| Compound | Symmetry | Case | Method | Remark | Highest zone-center phonon frequency [cm⁻¹] | experimental value |
|---|---|---|---|---|---|---|
| Zr2Pt2GaSb | I-42d | - | PET-OMAD-S (machine-learned potential) | without LO-TO splitting | 232 | - |
| coesite (silica) | - | - | PBEsol | without LO-TO splitting | 1195 | SiO2 (rutile (stishovite), P42/mnm): highest zone-centre phonon = 967 cm⁻¹ (Raman scattering) |
| MnGa | Cmcm | - | HSE06 | without LO-TO splitting | 217 | - |
| MgHg3SSe2Te | Cm | (100) in-plane biaxial strain of -2.4% | SevenNet-l3i5+D3(BJ) (machine-learned potential) | without LO-TO splitting | 341 | - |
| SnZn3Se2Te2 | Amm2 | - | PBEsol | without LO-TO splitting | 219 | - |
| Mg2Pb2S3Se | R3m | - | PET-OMat-S (machine-learned potential) | without LO-TO splitting | 318 | - |
| L12 TaRh3 | Pm-3m | +2.25% shear strain between [110] and [001] | PET-OMat-S (machine-learned potential) | without LO-TO splitting | 230 | - |
| AuGaSe2O8 | C2/m | - | MACE-MPA-0 (machine-learned potential) | doubtful: it relaxed to a cell whose proportions differ from the given one's by over 8%; without LO-TO splitting | 844 | - |